First-principles data

1. tetragonal CaCr2O8Sr (I-4m2, No. 119), (100) facet, 11.1 Å film: PBEsol+U ionisation energy 7.10 eV
2. triclinic La2PdPtY3 (P-1, No. 2): vdW-DF-cx density of states within about 0.4 eV of the Fermi energy 1.128 states/eV per atom
3. orthorhombic Co2Ga5La (Immm, No. 71), (010) facet, 13.7 Å film: r2SCAN meta-GGA surface energy per unit area 1.36 J/m^2
4. Br6CaPb2, free-standing 2D crystal: HSE06 hybrid DFT ionisation energy 7.65 eV
5. Zr5Pb3As (P63/mcm), Sn substituting for As, 1 in 4: PET-MAD-S 1.6 (machine-learned potential) substitution energy E_sub 1.91 eV
6. Ruddlesden–Popper O7Sr3Ti2, phosphorus replacing oxygen (PO) (site 1 of 3), 1 in 28: DFT (PBEsol) substitution energy E_sub 7.68 eV
7. MgNi4As2 (P42/mnm): SevenNet-l3i5 (machine-learned potential) formation enthalpy -0.37 eV per atom
8. triclinic S7Ta2TeW2 (P1, No. 1), scandium replacing tantalum (ScTa) (4-fold site), 1 in 4: HSE06+D3(BJ) (remark: doubtful: it includes the strain energy of another functional's geometry) substitution energy E_sub -0.08 eV
9. monoclinic Ag3Pt5 (Cm, No. 8), iron replacing platinum (FePt) (site 1 of 3), 1 in 20: r2SCAN meta-GGA a-axis lattice constant 5.671 Å, b-axis lattice constant 16.05 Å, length of lattice vector c 2.780 Å, mean distance between the dopant and its 12 nearest neighbours 2.800 Å, volume change per atom -0.372 %
10. rhombohedral I3Y (R-3, No. 148): MACE-MPA-0+D3(BJ) (machine-learned potential) volume per atom 41.5 Å³/atom; vs lab value: volume 42.23 Å³/atom (293 K, diffraction)
11. monoclinic BrHIK (Pm, No. 6), neutral potassium interstitial (K_i), 48-atom cell: HSE06 hybrid DFT calculated largest spacing between adjacent energy levels near the Fermi level 4.415 eV, maximum spin magnetic moment on a single atom 0.020 μ_B
12. monoclinic As2In5P3 (C2/m, No. 12), selenium replacing phosphorus (SeP) (site 2 of 2), 1 in 9: r2SCAN meta-GGA density of states within about 0.4 eV of the Fermi energy 0.416 states/eV per atom
13. tetragonal CuMg2Sc2 (I4/mmm, No. 139), neutral magnesium vacancy defect (VMg), 25-atom cell, from the pure elements: r2SCAN meta-GGA defect formation enthalpy ΔHf 1.41 eV
14. monoclinic S4SnTi (P21/c, No. 14): DFT-LDA wavenumber of the lowest-lying optical phonon at the Brillouin zone centre (negative if imaginary) 68.94 1/cm
15. monoclinic CoGe4Nb4Pt3 (Pm, No. 6): r2SCAN meta-GGA calculated bandgap energy 0.00 eV
16. trigonal H3Np (P-3m1, No. 164), neutral hydrogen vacancy defect (VH) (site 1 of 3), 48-atom cell, H-rich: PET-OMat-S (machine-learned potential) (remark: doubtful: the cells may differ in a second way, such as a distortion that only some of them made, so their differences needn't come from the stated change) defect formation enthalpy ΔHf 0.55 eV